InGaO3 (space group Cm), +1.5% shear strain between [010] and [100] by SevenNet-l3i5+D3(BJ) (machine-learned potential) => strain energy Es 0.274 meV atom⁻¹, shear stress τ 0.485 GPa
In2Te5 (space group I4/m) by DFT (PBEsol) => volume 33.2 Å^3/atom; vs experimental value: In2Te5 (C2/c): volume 35.19 Å³/atom (diffraction)
GaInPSb (space group No. 156), biaxially strained by -1.2% in the (0001) plane by DFT (PBE) => lowest optical phonon frequency at Γ (imaginary shown as negative) 44.97 cm^-1
10H-zinc sulphide (space group No. 186), at 3 GPa by PBEsol+D3(BJ) => effective mass of electrons 0.17 m₀; vs experimental value: ZnS (phase not stated) at ambient pressure: electron mass 0.28 m_e (300 K)
O10SbTaV2 (space group No. 75) by DFT (PBEsol) (remark: doubtful) => hole effective mass (harmonic mean over directions) 1.959 m₀
Re2S7SeSn2 (space group No. 6) by PBE+D3(BJ) => ρ_calc 6.396 g/cm^3, mean distance to the closest neighbouring atom 2.392 Å, lattice constant a 6.709 Å, lattice parameter b 3.264 Å, c lattice constant 10.83 Å, β (conventional cell) 90.48 deg
NbTi3Si2Ge2 (space group Pmm2) by DFT (PBE) => density of electronic states g(E) within roughly 0.2 eV on either side of the Fermi level 0.536 states/eV per atom
GeSi2 (space group I-4m2), +1% biaxial strain in the (001) plane, other dimensions held by DFT (PBEsol) => lowest optical phonon frequency at Γ (imaginary shown as negative) 94.90 cm^-1
GaVCGe (space group P3m1) by DFT (PBEsol) => c lattice constant 13.87 Å, ρ_calc 5.486 g/cm^3, mean distance to the closest neighbouring atom 2.108 Å, distance from carbon to the closest atom in its first coordination shell 1.756 Å
CoCd2TeO6 (space group Fm-3m) by DFT (PBEsol) => density of electronic states g(E) within roughly 0.2 eV on either side of the Fermi level 0.601 states/eV per atom, spin polarization ratio near the Fermi energy -90.54 %, max. atomic spin moment ms 2.591 μB
yttrium orthoaluminate (space group No. 167) by optB88-vdW => E_form -3.70 eV per atom; vs experimental value: YAlO3 (perovskite, Pnma): formation enthalpy -1813.4 kJ/mol, or -3.7589 eV/atom (298 K)
CO4Si (space group No. 20) by MACE-MPA-0 (machine-learned potential) => isotropic shear modulus μ (Hill approximation) 61.81 GPa, VRH Young's modulus 134.0 GPa
InN3Sc2 (space group No. 164) by GW (G0W0@PBE) => theoretical energy gap 2.04 eV
LaO7ScSi2 (space group No. 5) by PW91 (remark: doubtful: it includes the strain energy of another functional's geometry) => E_form -3.17 eV per atom
SSeW (space group No. 187) by rev-vdW-DF2 => volume 19.4 Å^3/atom
K2Hg3Ge2S8 (space group C2), +3% uniaxial strain along [100] by HSE06@PBE => theoretical energy gap 2.35 eV; vs experimental value: unstrained K2Hg3Ge2S8 (C2): band gap 2.7 eV
InGa4As5 (space group R3m), at 8 GPa by DFT (PBEsol) => volume 21.5 Å^3/atom
copper diphosphide (space group No. 14), +2.4% strain along the [010] axis, no transverse cell relaxation by HSE06+D3(BJ) => theoretical energy gap 1.50 eV; vs experimental value: unstrained CuP2 (P21/c): band gap 1.51 eV (optical absorption edge at room temperature)
FeMnNi2P2 (space group No. 31), biaxially strained by +2% in the (001) plane by PET-OMat-S (machine-learned potential) => volume 11.4 Å^3/atom
Co5MnNi4 (space group No. 156), +3% strain along the [1-100] axis, no transverse cell relaxation by MEAM (force field) => strain energy Es 9.176 meV atom⁻¹, uniaxial tensile stress (negative in compression) 8.499 GPa
O4SiSn (space group No. 7) by DFT-LDA => static dielectric constant κ 7.5
SnO2 (space group C2/c) by DFT (PBE) => volume 16.9 Å^3/atom; vs experimental value: SnO2 (P42/mnm): volume 11.91 Å³/atom (diffraction)
GaN3Sc2 (space group No. 123) by PET-MAD-S 1.6 (machine-learned potential) => second-order elastic constant C44 163.7 GPa, isotropic Poisson ratio (VRH) 0.202, vL (polycrystal) 8.860 km s⁻¹, transverse elastic wave velocity in the polycrystal 5.417 km s⁻¹, Debye characteristic temperature from elastic data 806.4 K
Ag5Sn2Zr (space group No. 25) by MACE-MPA-0 (machine-learned potential) => volume 19.8 Å^3/atom
Cd3Pb3S2Se4 (space group No. 99), biaxially strained by +1.6% in the (110) plane by HSEsol => theoretical energy gap 0.29 eV
BInN2 (space group No. 156) by PET-MAD-S 1.6 (machine-learned potential) => E_form 0.04 eV per atom
anti-CdI2-type dititanium oxide, biaxially strained by -3% in the (0001) plane by DFT (PBE) => theoretical energy gap 0.00 eV
GaInN2 (space group No. 156) by MACE-MPA-0 (machine-learned potential) => lowest optical phonon frequency at Γ (imaginary shown as negative) 101.5 cm^-1
BrFMg (space group No. 194), uniaxial [1-100] strain of +1.2% by HSE06 hybrid DFT => theoretical energy gap 5.16 eV
MgCd (space group Fd-3m) by DFT (PBE) => density of electronic states g(E) within roughly 0.2 eV on either side of the Fermi level 0.368 states/eV per atom, ⟨vF⟩ 13.22 10⁵ m/s
GeO6SnZn2 (space group No. 146) by SevenNet-l3i5 (machine-learned potential) => second-order elastic constant C44 71.92 GPa, isotropic Poisson ratio (VRH) 0.307, vL (polycrystal) 6.665 km s⁻¹, transverse elastic wave velocity in the polycrystal 3.517 km s⁻¹, Debye characteristic temperature from elastic data 528.7 K
CuF4In (space group No. 166) by SevenNet-l3i5 (machine-learned potential) => second-order elastic constant C11 111.7 GPa, second-order elastic constant C12 67.90 GPa, second-order elastic constant C13 54.13 GPa, second-order elastic constant C33 86.51 GPa, second-order elastic constant C44 -11.99 GPa